According to HSE, BNb$_{2}$Sb in P6$_{3}$/mmc, no. 194 has a DOS near E$_{F}$ (about ±0.2 eV) of 0.264 states/eV per atom.
When unstrained Cu3PS4 (Pmn21) is measured, the volume is 17.52 Å³/atom (diffraction). At the r²SCAN level, enargite-type Cu$_{3}$PS$_{4}$ (-0.5% biaxial strain in the (010) plane) shows a volume per atom of 17 Å³/atom.
According to GFN1-xTB (tight binding), ordered Sn$_{0.25}$Ge$_{0.125}$Si$_{0.625}$ in P3m1, no. 156 has a volume per atom of 25 Å³/atom.
According to HSE, IrNb in P2/m, no. 10 has a lowest zone-centre optic mode frequency (negative when imaginary) of 75.90 1/cm.
As measured, In0.5Al0.5P (zincblende random alloy, F-43m) has a smallest direct gap of 2.6 eV (film, low-temperature optical absorption). At the r²SCAN level, InAlP2 in P3m1 shows a calculated energy band gap of 1.8 eV.
According to r²SCAN, Ag$_{2}$CdGeSe$_{2}$Te$_{2}$ in Fmm2, no. 42 has an enthalpy of formation of -0.3 eV per atom.
At the GGA-PBEsol level, ordered Ge$_{0.125}$Si$_{0.875}$ in Cm, no. 8 (-0.8% biaxial strain in the (001) plane) (remark: without LO-TO splitting) shows a top zone-centre optical mode of 508 1/cm.
According to optB88-vdW, orthorhombic GeS in Pnma, no. 62 (+4.5% shear strain between [010] and [100]) has a lowest zone-centre optic mode frequency (negative when imaginary) of 38.05 1/cm.
According to Tersoff (force field), beta-BeO (+4.5% biaxial strain in the (110) plane, other dimensions held) has a strain energy E$_{s}$ of 42.81 meV/atom and a ⟨σ$_{∥}$⟩ (tension positive) of 17.25 GPa.
At the r²SCAN level, CaSe$_{3}$Sn$_{2}$ in Immm, no. 71 shows a cell length a of 4.247 Å, a b lattice parameter of 6.001 Å, a lattice constant c of 12.80 Å, a calculated density of 5.235 g/cm3, an average nearest-neighbour interatomic distance of 2.989 Å and a distance from selenium to the closest atom in its first coordination shell of 2.977 Å.
At the GGA-PBEsol level, Sr3Mg2CoO6 in C2 shows a net magnetic moment μ of 0.2 μ_B/atom.
At the r²SCAN level, O$_{8}$ScTaTi$_{2}$ in I$\bar{4}$m2, no. 119 shows a lowest zone-centre optic mode frequency (negative when imaginary) of 103.7 1/cm.
At the DD-RSH-CAM level, ordered Ga$_{0.875}$Al$_{0.125}$S in P3m1, no. 156 (+1% uniaxial strain along [11-20], other dimensions held) shows a calculated minimum vertical band gap of 3.144 eV.
At the PET-MAD-S 1.6+D3(BJ) (machine-learned potential) level, BSe in R$\bar{3}$m, no. 166 (+0.8% biaxial strain in the (0001) plane) shows a volume per atom of 16 Å³/atom.
According to PET-OMat-S (machine-learned potential), H$_{5}$K$_{2}$Mn in P4/mmm, no. 123 (remark: not the ground state) has a Debye temperature from elastic wave velocities of 402.6 K.
At the r²SCAN level, ordered ZnS$_{0.5}$Se$_{0.25}$Te$_{0.25}$ in I$\bar{4}$2m, no. 121 shows a volume per atom of 22 Å³/atom.
According to GGA-PBEsol, ordered SiTe$_{0.5}$S$_{1.5}$ in C2, no. 5 has a volume per atom of 25 Å³/atom.
According to Tersoff (force field), CSi$_{7}$ in Amm2, no. 38 has a volume per atom of 17 Å³/atom.
At the HSE level, Sr3Ti2SnO9 in P-3m1 shows a calculated minimum vertical band gap of 4.311 eV.
At the HSE level, Sr6Ca2N4Se in R3m (+0.8% biaxial strain in the (0001) plane) shows a cell length a of 7.828 Å, a lattice constant c of 19.84 Å, a calculated density of 3.506 g/cm3, an average nearest-neighbour interatomic distance of 2.576 Å, a distance from calcium to the closest atom in its first coordination shell of 2.480 Å and a longest Ca–neighbour distance in the first coordination sphere of 2.693 Å.
At the HSE level, Co$_{2}$NiRu$_{2}$ in P2/m, no. 10 (-3% biaxial strain in the (001) plane, other dimensions held) shows a DOS near E$_{F}$ (about ±0.2 eV) of 0.434 states/eV per atom, a spin polarization ratio near the Fermi energy of -0.55 % and a maximum atom-resolved spin moment of 2.211 μB.
At the HSE level, BaSn2 in Imma (remark: without LO-TO splitting) shows a top zone-centre optical mode of 135 1/cm.
At the rMGGAC level, Cs$_{2}$HgTe$_{2}$ in I4/mmm, no. 139 shows a CBM effective mass of 0.49 m0.
At the HSE level, Al$_{4}$As$_{2}$NP in P$\bar{4}$2m, no. 111 (+2% biaxial strain in the (001) plane) shows a cell length a of 5.382 Å, a lattice constant c of 5.178 Å, a calculated density of 3.352 g/cm3, an average nearest-neighbour interatomic distance of 2.166 Å, a distance from nitrogen to the closest atom in its first coordination shell of 2.020 Å and a longest N–neighbour distance in the first coordination sphere of 2.020 Å.